Computed values

Q: What does optB88-vdW//rev-vdW-DF2 give for breakdown of CH2NH2 already adsorbed on molybdenum (111) into CH2* and NH2* (remark: the same calculation in rev-vdW-DF2 missed its lab check)?
A: The activation energy (E_a) relative to the adsorbed reactant state is 0.81 eV.

Task: estimate the r²SCAN+rVV10 result for aniline adsorbed on bare NiSi(010), in the setting Pnma, whose b is the shortest axis (1.13 nm² cell) (remark: the slab has a lower form).
Answer: change in the surface-normal dipole moment per cell on adsorption, positive if its positive end is on the vacuum side 0.70 e Å, ΔΦ_ads -1.11 eV, zero-point energy correction to the adsorption energy 0.02 eV and ΔS_ads^harm at 250 °C, 1 bar -229 J/(mol K)

Q: What does transition-state theory on rev-vdW-DF2//r²SCAN+rVV10 give for MoOCl4 adsorbed on a full inhibitor layer of bis(dimethylamino)dimethylsilane (bound by SiMe2(NMe2)2 + H* → SiC4H12N* + C2H7N; 2.1 per nm²) on a-SiO2 (4.1 OH/nm²) (lateral cell area 1.45 nm², under 10 Pa of gas) (remark: not checked against measurements; one patch of a glass that a learned potential made; the adsorbed precursor is ionized, so this holds only at about one per cell; the slab has a lower form; with estimated vibrations)?
A: The log10 of the equilibrium site occupancy (fraction of sites) by the intact molecule at 400 °C, neglecting reactions is -7.5.

Task: estimate the RPBE ΔSCF on r²SCAN+rVV10 geometries result for a C atom (in C5H5; bonded to H and 2 C, and to Ti of the surface; one of 2 alike) of the adsorbed product of the step RuCp2 → Ru(C5H5)* + C5H5* on bare, unpassivated (100) TiN (0.86 nm⁻² coverage) (remark: its lab check passed, but had no case like this; the product may have lower forms).
Answer: carbon 1s electron binding energy below the Fermi level after calibration against a single experimental peak 284.36 eV

Q: What does r2SCAN meta-GGA give for a Ga atom (bonded to 5 O; to 4 O without the defect; 3.96 Å from the defect) at an O vacancy (charge +2; the missing O was bonded to 1 In, 1 Ga and 1 Zn; nearest metals Zn at 2.0 Å, In at 2.3 Å, Ga at 2.9 Å, Zn at 3.2 Å and Ga at 3.3 Å) in amorphous InGaZnO4 of low density (4.75 g/cm³) (remark: not checked against measurements; a learned potential made the glass; without the cell's charged background, about 0.2 eV higher per unit of positive charge; with the core hole its sign may differ)?
A: The initial-state contribution to the Ga 1s binding energy shift from the average over Ga atoms in the defect-free film is 0.23 eV and the initial-state Ga 1s core-level binding energy shift relative to the same atom in the defect-free structure is 0.18 eV.

Q: What does B2GP-PLYP-D3(BJ)//ωB97X-D3(BJ) give for the gas-phase dissociation Ge(NCO)4 → Ge(NCO)3 + NCO (remark: not checked against measurements)?
A: The dissociation energy at 0 K is 4.26 eV.

Task: estimate the PBEsol ΔSCF on r²SCAN+rVV10 geometries result for a surface Ni atom (bonded to 12 Ni; 1.7 Å below the surface's top heavy atom; one of 16 alike) of bare Ni(100) slab (remark: its calibration, in a metal, may not carry over; about the mean of a spin-split line).
Answer: nickel 2p3/2 electron binding energy below the Fermi level after calibration against a single experimental peak 852.14 eV

Q: What does LAK ΔSCF on r²SCAN geometries give for a Zn atom (neighbours O at 1.88, 1.93 and 2.16 Å; H at 1.67 Å; nearest metal In at 3.00 Å; 1.67 Å from the defect) at interstitial H (charge -1; as H on metal; nearest metals Zn at 1.7 Å, Zn at 1.9 Å, In at 2.2 Å, Zn at 2.7 Å and Ga at 3.5 Å) in amorphous In-Ga-Zn oxide (In:Ga:Zn = 1:1:2) (remark: not checked against measurements; a learned potential made the glass; usually not the lowest form at this charge; without the cell's charged background, about 0.2 eV higher per unit of positive charge)?
A: The core-electron binding energy shift ΔCEBE of Zn 2p from the Zn mean in the defect-free film is -0.05 eV.

Task: estimate the r2SCAN meta-GGA result for intermetallic LiPt (space group P-6m2).
Answer: cell parameter a 2.7393 Å and lattice parameter c 4.1864 Å
Experiment gives it a = 2.728, c = 4.226 Å (diffraction).

Task: estimate the optB88-vdW//r²SCAN+rVV10 result for the reaction Hf(OiPr)4 → Hf(OiPr)3* + OiPr* (Hf(OiPr)4 = tetraisopropoxohafnium) at a full inhibitor layer of butanethiol (bound by BuSH → C4H9S* + ½ H2; 5.7 per nm²) on Ru(0001) (clean surface) (1.57 nm² surface unit cell) (remark: not checked against measurements; a surface atom is drawn up, over an unknown barrier; from a constrained structure, not a true saddle; its electronic state is in doubt).
Answer: E_TS − E(separated reactants) 6.97 eV, activation barrier relative to the adsorbed state 8.09 eV and inhibitor-induced shift in transition-state energy (inhibited minus uninhibited surface, each at its best site) 9.30 eV

Q: What does HSE06 on r²SCAN+rVV10 geometries give for a free-standing HfO2 slab (parent phase: tetragonal P42/nmc, orientation: (100), cation layers: 3) (orientation given in the axes of a 3.6 × 3.6 × 5.2 Å cell, both faces clean) (remark: not checked against measurements; the film left that phase as it relaxed, and what it became depends on the search)?
A: The surface excess energy per unit area relative to the parent crystal, averaged over both sides is 1.383 J/m^2, the ΔE_tot w.r.t. the bulk P21/c phase is 1212.8 meV per cation and the magnitude of the vacuum potential step across the slab is 0.00 eV.

Task: estimate the rev-vdW-DF2 result for a substitutional Ti impurity at a lattice site 2.3 Å beneath the (111) surface of Pt (remark: this method missed its lab check on pure metals).
Answer: substitution energy E_sub (Ti on the Pt site, elemental solid reference states) -4.23 eV and impurity segregation energy, E(this site) − E(same site type 4.6 Å deep) -0.24 eV

Q: What does harmonic transition-state theory on rev-vdW-DF2 give for the reaction Al(acac)Cl2* → AlCl2* + acac* on Al-terminated θ-CuAl2(001) (acac: acetylacetonate) (remark: this method missed its lab check on barriers; an adsorbate has partly split; DFT didn't follow the whole path)?
A: The log₁₀ of the forward rate constant k_f (s⁻¹) at 200 °C is 2.7, the log₁₀ of the forward rate constant k_f (s⁻¹) at 300 °C is 4.6 and the log₁₀ of the forward rate constant k_f (s⁻¹) at 400 °C is 5.9.

Task: estimate the r²SCAN-D4//PBE0-D3(BJ) result for the gas-phase reaction SiH3Br → SiH2 + HBr.
Answer: ΔrH(298 K) 330.0 kJ mol⁻¹

Task: estimate the r²SCAN+rVV10 result for a Pca2_1 HfO2 (001) slab in vacuum (6 cation layers) (polarization along c, 1×2 surface cell, positive and negative polar surfaces bearing 2 OH⁻ and 2 H⁺ respectively, Lu-doped (2 on Hf sites, with 1 O vacancy, per 52 Å² cell), dopants in the surface cation layer on the positive side) (remark: not checked against measurements; includes a lasting rearrangement of the host; sensitive to the arrangement of H).
Answer: doping-induced change in the vacuum level difference (positive polar surface minus negative polar surface) -0.10 eV

Task: estimate the rev-vdW-DF2 result for a 6-atom Ru cluster on bare GaN(10-10) (lowest form found, unreacted with the surface) (remark: the same calculation in r2SCAN+rVV10 missed its lab check; a larger cell may hold a lower, longer shape; the flat form isn't level).
Answer: E_b/n relative to isolated adatoms (positive = attractive) 1.94 eV, energy required to detach a single atom from the cluster onto the bare surface as an isolated adatom 2.68 eV, energy per atom above the bulk-metal reference 1.91 eV, average energy per atom needed to remove all atoms of the cluster from the surface to vacuum as free atoms 5.25 eV, E_4 + E_2 − E_N (adsorbed clusters, N the total number of atoms) 2.70 eV and E_3 + E_3 − E_N (adsorbed clusters, N the total number of atoms) 4.69 eV